1. SnGeSe2 [Pmn21], +2.4% biaxial strain in the (010) plane: rev-vdW-DF2 lattice parameter a 4.134 Å, lattice parameter b 11.19 Å, unit-cell edge length c 4.552 Å, ρ 5.509 g cm⁻³, mean nearest-neighbor separation 2.679 Å, minimum distance from Se to its nearest neighbors 2.577 Å
2. lonsdaleite (carbon), at 6 GPa: DFT (PBEsol) lattice parameter a 2.490 Å, unit-cell edge length c 4.146 Å, ρ 3.583 g cm⁻³, mean nearest-neighbor separation 1.529 Å, minimum distance from C to its nearest neighbors 1.529 Å, longest C bond length in the first coordination shell 1.552 Å; vs measured: C (P63/mmc) at ambient pressure: a = 2.518, c = 4.183 Å (polycrystal, XRD Rietveld refinement); C (fcc) at ambient pressure: density = 3.515 g/cm³